[PBEsol] LaMgGa (space group P6̄m2, no. 187): volume = 24.8 Å³/atom [expt.: LaMgGa (P-62m): volume = 25.56 Å³/atom (diffraction)]
[LDA] MgCdTe2 (space group P3m1): volume = 33.4 Å³/atom
[PBE] Sr₂RuNbO₆ (space group P4/mmm, no. 123) (remark: doubtful): DOS within ~0.2 eV of E_F = 0.264 states/eV per atom, spin polarisation near the Fermi level = -34.93 %, largest local spin magnetic moment μ_spin = 0.838 μB
[PBEsol] Al₂PBi (space group R3̄m, no. 166): N(E_F) = 0.407 states/eV per atom, ⟨v_F⟩ = 9.905 10⁵ m/s
[LDA] Cr₂Nb₂C₃Si (space group P3m1, no. 156), +1% biaxial strain in the (0001) plane: volume = 10.7 Å³/atom
[PBE+D3(BJ)] Bi2Se3 (space group Pnma), -1% biaxial strain in the (100) plane: largest Bi–ligand distance in the first coordination shell = 3.366 Å, strain perpendicular to the (100) plane = 0.987 %
[PBE+D3(BJ)] ordered In₀.₂₅Ga₀.₇₅Se₀.₇₅S₀.₂₅ (space group P3m1, no. 156): volume = 25.0 Å³/atom
[PBE] HfSTe, sheet: ionization potential = 5.33 eV
[HSE06] ordered HfNCl₀.₇₅Br₀.₂₅, freestanding sheet (remark: doubtful): EA = 3.61 eV
[PBE] La5YO9 (space group P3m1) (remark: doubtful): effective mass of electrons = 1.94 m0
[PBEsol+D3(BJ)+SOC] tin antimonide (SnSb) (space group P6/mmm, no. 191), at 3 GPa: DOS within ~0.2 eV of E_F = 0.504 states/eV per atom, ⟨v_F⟩ = 13.35 10⁵ m/s
[PBE] Cs₂ZrF₄I₂ (space group P4/mmm, no. 123): density = 4.331 g/cm³, avg. NN distance r_NN = 2.702 Å, unit cell dimension a = 4.708 Å, unit-cell parameter c = 11.88 Å, mean I-site bond distance (CN = 8) = 3.533 Å